Computed values

| crystal | space group | case | theory | result | lab value |
|---|---|---|---|---|---|
| tetragonal Cd2SnSiN4 | I-4 | - | DFT (PBEsol) | lowest zone-centre optic mode frequency (negative when imaginary) 110.5 1/cm | - |
| orthorhombic BaGa2Te4 | Cccm | on the lattice of SrGa2Te4 | PET-OMat-S (machine-learned potential) | lowest zone-centre optic mode frequency (negative when imaginary) 23.22 1/cm | - |
| tetragonal Mn2Ni3Ag | P4/mmm | - | PET-OMat-S (machine-learned potential) | lowest zone-centre optic mode frequency (negative when imaginary) 109.8 1/cm | - |
| monoclinic NiTa2O6 (nickel tantalate) | C2/m | - | PET-OMat-S (machine-learned potential) | lowest zone-centre optic mode frequency (negative when imaginary) -101.7 1/cm | - |
| triclinic Zn4Sn3GeN8 | P1 | - | PET-OMat-S+D3(BJ) (machine-learned potential) | lowest zone-centre optic mode frequency (negative when imaginary) 99.73 1/cm | - |
| tetragonal Ga2AlAsSb2 | I-4m2 | - | DFT-LDA | lowest zone-centre optic mode frequency (negative when imaginary) 60.08 1/cm | - |
| Sr4SnTe5 | R-3m | - | r2SCAN meta-GGA | lowest zone-centre optic mode frequency (negative when imaginary) 32.39 1/cm | - |
| monoclinic In2Ge2ScGaSe6 | C2 | - | PET-MAD-S 1.6 (machine-learned potential) | lowest zone-centre optic mode frequency (negative when imaginary) -86.99 1/cm | - |
| Zr10AgAu | C2/m | - | r2SCAN meta-GGA | lowest zone-centre optic mode frequency (negative when imaginary) -27.18 1/cm | - |
| PbH4 | C2/c | at 8 GPa | r²SCAN+rVV10 | lowest zone-centre optic mode frequency (negative when imaginary) 42.12 1/cm | - |
| rhombohedral AgNiTe2 | R-3m | - | SevenNet-l3i5 (machine-learned potential) | lowest zone-centre optic mode frequency (negative when imaginary) 51.41 1/cm | - |
| YTiC | P4/nmm | on the lattice of YTiO | HSE06 hybrid DFT | lowest zone-centre optic mode frequency (negative when imaginary) 116.1 1/cm | - |
| orthorhombic Ba2CdO3 | Immm | - | DFT (PBEsol) | lowest zone-centre optic mode frequency (negative when imaginary) -139.0 1/cm; orientationally averaged electronic relative permittivity ε_r,∞ 5.017; zero-frequency electronic refractive index (directional average) 2.240 | - |
| Sr2Ca2Mg2AsP3 | Cm | +0.75% shear strain between [001] and [010] | HSE06 hybrid DFT | lowest zone-centre optic mode frequency (negative when imaginary) 84.35 1/cm | - |
| cubic BeO2 (beryllium peroxide) | Pa-3 | +2% biaxial strain in the (001) plane | r2SCAN meta-GGA | lowest zone-centre optic mode frequency (negative when imaginary) 229.5 1/cm; orientationally averaged electronic relative permittivity ε_r,∞ 3.512; zero-frequency electronic refractive index (directional average) 1.874 | - |
| cubic MgZrRu4 | F-43m | +1% biaxial strain in the (001) plane | DFT (PBEsol) | lowest zone-centre optic mode frequency (negative when imaginary) 76.39 1/cm | - |
| tetragonal PdCu | P4/mmm | on the lattice of AuCu | HSE06 hybrid DFT | lowest zone-centre optic mode frequency (negative when imaginary) 129.6 1/cm | - |
| rhombohedral In2Ga3NAs4 | R3m | +2% biaxial strain in the (0001) plane | r2SCAN meta-GGA | lowest zone-centre optic mode frequency (negative when imaginary) 37.36 1/cm | - |
| tetragonal TiNbZn2 | P4/mmm | +2% uniaxial strain along [100], other dimensions held | HSE12 | lowest zone-centre optic mode frequency (negative when imaginary) 158.1 1/cm | - |
| WSi2C3 | Imm2 | -0.75% uniaxial strain along [001] | r2SCAN meta-GGA | lowest zone-centre optic mode frequency (negative when imaginary) 180.5 1/cm | - |
| Ta2TiGeSi5 | C2 | - | PET-OMat-S (machine-learned potential) | lowest zone-centre optic mode frequency (negative when imaginary) 103.0 1/cm | - |
| monoclinic InAl4As2Sb3 | Cm | +2% uniaxial strain along [010] | r2SCAN meta-GGA | lowest zone-centre optic mode frequency (negative when imaginary) 46.77 1/cm | - |
| Mg2NiCu | Fm-3m | - | DFT (PBEsol) | lowest zone-centre optic mode frequency (negative when imaginary) 115.7 1/cm; electron-phonon coupling constant λ 0.230; 300 K electron mean free path 16.60 nm | - |
| 2H-stannic sulfide | P-3m1 | -1% uniaxial strain along [1-100] | r²SCAN+D3(BJ) | lowest zone-centre optic mode frequency (negative when imaginary) 207.3 1/cm; direction-averaged lattice contribution to the thermal conductivity at 300 K 12.11 W/(m K); phonon thermal conductivity perpendicular to the c-axis at 300 K 16.93 W/(m K); κ_ph ∥ c at 300 K 2.485 W/(m K); mean phonon thermal conductivity κ_ph at 300 K, excluding phonon-isotope scattering 12.39 W/(m K) | SnS2 (P-3m1): thermal conductivity 3.45 W/(m K) (nanostructure, 16 nm, in the basal plane, 295 K, microfabricated thermoelectric measurement platform) |